Gd(NO3)(OH)2 [P21] by PBE+D3 → volume 10.1 Å^3/atom [experiment: volume = 10.11 Å³/atom (296 K, diffraction)]
orthorhombic GeS [Pnma] by OFR2 → volume 20.6 Å^3/atom [experiment: volume = 20.54 Å³/atom (diffraction)]
sulvanite Cu3NbS4 by PBE+D3 → volume 19.8 Å^3/atom [experiment: volume = 20.80 Å³/atom (294 K, diffraction)]
ilmenite-type NiTiO3 by GGA-PBE → volume 10.2 Å^3/atom [experiment: volume = 10.08 Å³/atom (diffraction)]